Calculations on SnGeSiO6 in P2 with rigid-ion Morse (force field) yield a lowest zone-centre optic mode frequency (negative when imaginary) of -38.64 cm⁻¹.
With MACE-MPA-0 (machine-learned potential), we obtain for the lutetium indium gallium oxide LuInGa2O6 in P-3m1 a lowest zone-centre optic mode frequency (negative when imaginary) of 78.40 cm⁻¹.
Calculations on the niobium titanium aluminum carbide NbTiAlC in P-6m2 with GGA-PBEsol yield a density of 5.372 g/cm^3, a mean distance to the closest neighbouring atom of 2.302 angstrom, a cell length a of 3.049 angstrom and a c lattice constant of 27.61 angstrom.
Calculations on Ga5AlP6 in Cm (+2% biaxial strain in the (001) plane, other dimensions held) with GGA-PBEsol yield an electron band mass of 0.15 m_0.
With PET-OMat-S (machine-learned potential), we obtain for α-quartz GeO2 in P3221 (+1.2% biaxial strain in the (0001) plane) a strain energy of 0.851 meV/atom and a mean in-plane stress σ∥ (positive = tensile) of 0.795 GPa.
With PW91+U, we obtain for the rubidium palladium nickel sulfide Rb4Pd3Ni3S8 in C2 a hole conductivity effective mass (directional harmonic mean) of 2.521 m_0.
Calculations on ScPtCdAl intermetallic in F-43m with GGA-PBEsol yield a density of states within about 0.2 eV of the Fermi energy of 0.457 states/eV per atom and a mean Fermi velocity ⟨vF⟩ of 4.999 10⁵ m/s.
Calculations on GaAlAsSb in R3m with PBE+D3(BJ) yield an elastic constant C44 of 29.04 GPa, a Voigt-Reuss-Hill Poisson ratio ν_VRH of 0.259, an empirical Vickers hardness estimate of 4.955 GPa, an aggregate compressional wave velocity VP of 4.661 km s⁻¹, a polycrystalline shear wave velocity of 2.657 km s⁻¹ and a Debye temperature from elastic wave velocities of 296.0 K.
Calculations on SnSi3 in P21/m with GGA-PBE yield a volume of 23.7 Å³ per atom.
In experiments on BN (F-43m), the volume is 5.91 Å³/atom (diffraction). Calculations on BN in Fm-3m with rVV10 yield a volume of 5.5 Å³ per atom.
Calculations on Zn2STe in P-4m2 (-2.25% biaxial strain in the (110) plane) with PET-OMAD-S (machine-learned potential) yield a lowest zone-centre optic mode frequency (negative when imaginary) of 63.02 cm⁻¹.
Calculations on NbWAl10 in R-3 (-2% uniaxial strain along [0001]) with r²SCAN yield a cell length a of 4.970 angstrom, a c lattice constant of 25.82 angstrom, a density of 4.929 g/cm^3, a mean distance to the closest neighbouring atom of 2.686 angstrom, a min. Al–1NN distance of 2.681 angstrom and a distance from aluminum to the furthest atom in its first coordination sphere of 2.947 angstrom.